{"formula": "bismuth", "sg": "Pbcm", "experiment": "Bi (R-3m): volume 35.38 Å³/atom (diffraction)", "xc": "r²SCAN+rVV10", "volume [Å³/atom]": 33.4}
{"formula": "Au5S2Br", "sg": "Cmme", "xc": "r²SCAN+rVV10", "volume [Å³/atom]": 24.3}
{"formula": "mu-Nb7Ni6", "xc": "DFT (r2SCAN)", "volume [Å³/atom]": 14.3}
{"formula": "B1 beryllium oxide", "experiment": "BeO (P63mc): volume 6.90 Å³/atom (diffraction)", "xc": "DFT (r2SCAN)", "volume [Å³/atom]": 5.9}